DFT results

- SiBi₃O₇ (#20): GGA-PBEsol average volume per atom 13.1 Å³ per atom
- Ba₃MgTa₂S₉ (#164): TASK electron effective mass 0.32 m_e
- Hg₃Zn₃Se₄Te₂ (#8), biaxial ε_∥ = +1.6%, (100) plane: HSE calculated minimum vertical band gap 0.674 eV, elastic strain energy 3.060 meV/atom, average in-plane stress (tensile positive) 1.151 GPa
- antiferroelectric PbZrO₃, biaxially strained by +3% in the (001) plane, cell otherwise fixed: DD-PBE0 calculated minimum vertical band gap 4.250 eV
- Hf₃Ru₂Fe (#123), under an applied pressure of 12 GPa: SCAN+rVV10 density of states N(E) averaged over approximately E_F ± 0.2 eV 0.263 states/eV per atom, spin polarization near the Fermi level 24.83 %, maximum spin magnetic moment on a single atom 0.797 μB
- Mn₄FeRu₃Ni₄Ga₄ (#215), uniaxially strained by -0.75% along [111]: HSE calculated E_gap 0.00 eV
- Y3PdIn5 (P-62m): MACE-MPA-0 (machine-learned potential) G_H 31.91 GPa, E_Hill 81.42 GPa, single-crystal elastic constant C11 96.33 GPa, single-crystal elastic constant C12 38.42 GPa, single-crystal elastic constant C13 48.15 GPa, single-crystal elastic constant C33 82.75 GPa
- Sc₂ZrCo₃ (#123): MACE-MPA-0 (machine-learned potential) (remark: without LO-TO splitting) highest Γ-point phonon frequency 263 cm^-1
- ordered Zr₂ZnIn₀.₂₅Ga₀.₇₅ (#71), biaxially strained by -4.5% in the (010) plane, cell otherwise fixed: r²SCAN density of states N(E) averaged over approximately E_F ± 0.4 eV 0.615 states/eV per atom, elastic strain energy 62.47 meV/atom, average in-plane stress (tensile positive) -12.82 GPa
- Cu (#229): r²SCAN calculated E_gap 0.00 eV; vs experiment: Cu (Fm-3m): band gap 0 eV (a metal, no gap)
- Cu₆S₅Se (#160): GGA-PBEsol density of states N(E) averaged over approximately E_F ± 0.4 eV 0.752 states/eV per atom
- TaPt₂Ni (#139): r2SCAN-L density of states N(E) averaged over approximately E_F ± 0.2 eV 0.432 states/eV per atom, average electron speed at the Fermi level 4.642 10⁵ m/s, energy per atom referenced to the Pmmn structure 14.08 meV/atom
- ZnAl₄As₄Te (#160), cell parameters taken from ZnAl₄As₄Se: r²SCAN single-crystal elastic constant C33 155.7 GPa, single-crystal elastic constant C44 35.26 GPa, isotropic Poisson ratio (VRH) 0.293, longitudinal wave speed c_L in a polycrystal 5.631 km/s, polycrystalline transverse sound velocity 3.049 km/s, Debye temperature (elastic) 356.9 K
- Nb₃Si₂ (#127): HSE density of states N(E) averaged over approximately E_F ± 0.2 eV 0.548 states/eV per atom
- AuCu₃ (#25): GGA-PBEsol bulk modulus 166 GPa; vs experiment: AuCu3 (Pm-3m): bulk modulus 152 GPa
- C₆H₆ (#61), biaxial ε_∥ = +1.5%, (010) plane: MN12-SX calculated E_gap 5.22 eV; vs experiment: unstrained C6H6 (Pbca): optical gap 4.7 eV (lowest singlet exciton)
- Ti₅Co₃ (#123), under an applied pressure of 12 GPa: r²SCAN a 2.927 Å, c 12.31 Å, mass per unit volume 6.551 g cm⁻³, mean nearest-neighbour (NN) spacing 2.532 Å, shortest Co–neighbor distance in the first coordination shell 2.519 Å, longest Co bond length in the first coordination shell 2.927 Å
- SrSnS₃ (#221), under an applied pressure of 12 GPa: SevenNet-0 (machine-learned potential) bulk modulus 117 GPa
- AgPb₂As₃ (#9): r²SCAN ΔH_f 0.09 eV atom⁻¹
- La2CrCu3P4 (P-4m2): r²SCAN magnetic moment per atom 0.47 Bohr magnetons per atom
- LiTePSe (#160): GGA-PBEsol average volume per atom 25.7 Å³ per atom
- La2MnPd3P4 (P-4m2): GGA-PBEsol (remark: not the ground state; without LO-TO splitting) highest Γ-point phonon frequency 322 cm^-1
- ordered Cd₀.₅Hg₀.₅BeS₂ (#121): GGA-PBEsol average volume per atom 19.0 Å³ per atom
- Cs₂MnF₆ (#164), biaxially strained by +2% in the (0001) plane, cell otherwise fixed: r²SCAN maximum spin magnetic moment on a single atom 2.786 μB